Calculated properties

Q: What does HSE06 give for orthorhombic ScMg11B4N12 (Cmmm) (intermediate pair configuration)?
A: The calculated widest band gap in the vicinity of the Fermi level is 1.051 eV and the calculated E_LUMO − E_HOMO is 0.000 eV.

Task: estimate the r2SCANh result for monoclinic AgNCO (P21/m).
Answer: calculated widest band gap in the vicinity of the Fermi level 4.161 eV and calculated E_LUMO − E_HOMO 4.161 eV

Q: What does r²SCAN give for orthorhombic ordered Ge0.4Si0.6 (Imma)?
A: The calculated widest band gap in the vicinity of the Fermi level is 0.588 eV and the calculated E_LUMO − E_HOMO is 0.588 eV.

Task: estimate the DD-r2SCANH result for tetragonal ordered Mg0.5Cd0.5O (I-42d).
Answer: calculated widest band gap in the vicinity of the Fermi level 3.722 eV and calculated E_LUMO − E_HOMO 3.722 eV

Task: estimate the LAK result for Ag at the Li position (Ag_Li) (3-fold site) in anticotunnite Li2O (1/32 substitution).
Answer: calculated widest band gap in the vicinity of the Fermi level 4.533 eV and calculated E_LUMO − E_HOMO 4.533 eV
Measurements on undoped Li2O (Fm-3m) find an optical gap of 6.6 eV (optical absorption).

Q: What does HSE06 give for a neutral F vacancy (V_F) (site 3 of 3) in monoclinic GaCrInF6 (C2) (periodic cell with 27 atoms)?
A: The calculated widest band gap in the vicinity of the Fermi level is 2.652 eV, the calculated E_LUMO − E_HOMO is 2.652 eV, the total spin magnetic moment of the cell is 11 μB and the largest atomic spin magnetic moment is 3.352 μB.

Task: estimate the HSEsol result for Y2ZrO5 (C2/c).
Answer: calculated widest band gap in the vicinity of the Fermi level 5.862 eV and calculated E_LUMO − E_HOMO 5.862 eV

Task: estimate the r2SCAN+D4 result for Cd3Se2Te (I-4m2).
Answer: calculated widest band gap in the vicinity of the Fermi level 0.949 eV and calculated E_LUMO − E_HOMO 0.949 eV

Q: What does EV93 give for triclinic ZnN6 (P1)?
A: The calculated widest band gap in the vicinity of the Fermi level is 3.785 eV and the calculated E_LUMO − E_HOMO is 3.785 eV.

Q: What does HSE06 give for Br at the O position (Br_O) in akimotoite (MgSiO3) (2.38% Br doping)?
A: The calculated widest band gap in the vicinity of the Fermi level is 4.290 eV, the calculated E_LUMO − E_HOMO is 2.233 eV, the total spin magnetic moment of the cell is 1 μB and the largest atomic spin magnetic moment is 0.174 μB.
Measurements on undoped MgSiO3 (enstatite, Pbca) find a band gap of 8.8 eV (300 K, normal-incidence specular reflectance).

Q: What does DD-RSH-CAM+SOC give for a neutral S vacancy (V_S) (site 2 of 4) in trigonal Zn5CdS4Te2 (P3m1) (periodic cell with 36 atoms)?
A: The calculated widest band gap in the vicinity of the Fermi level is 1.024 eV and the calculated E_LUMO − E_HOMO is 1.024 eV.

Task: estimate the MS-B86bl result for Lu substituting for Ca in CaCdPH (P63mc) (1 in 8).
Answer: calculated widest band gap in the vicinity of the Fermi level 1.395 eV and calculated E_LUMO − E_HOMO 0.000 eV

Q: What does DD-r2SCANH give for Te at the S position (Te_S) (site 1 of 2) in orthorhombic Sc2S3 (Fddd) (1/24 substitution)?
A: The calculated widest band gap in the vicinity of the Fermi level is 1.854 eV and the calculated E_LUMO − E_HOMO is 1.854 eV.
Measurements on undoped Sc2S3 (Fddd) find a band gap of 2.8 eV.

Task: estimate the PBEsol result for Hf at the Ti position (Hf_Ti) (site 2 of 2) in Th2S3-type Ti2O3 (12.5% Hf doping).
Answer: calculated widest band gap in the vicinity of the Fermi level 1.291 eV
As measured, undoped Ti2O3 (corundum, R-3c) has a band gap of 0.2 eV (approximate, semiconducting phase below 390 K).

Q: What does PBEsol give for Be at the Mg position (Be_Mg) (site 3 of 3) in monoclinic Mg5P8 (C2/m) (1/20 substitution)?
A: The calculated widest band gap in the vicinity of the Fermi level is 0.446 eV and the calculated E_LUMO − E_HOMO is 0.446 eV.

Q: What does HSE06 give for monoclinic Al4Y4O11 (Pm)?
A: The calculated widest band gap in the vicinity of the Fermi level is 2.981 eV and the calculated E_LUMO − E_HOMO is 2.860 eV.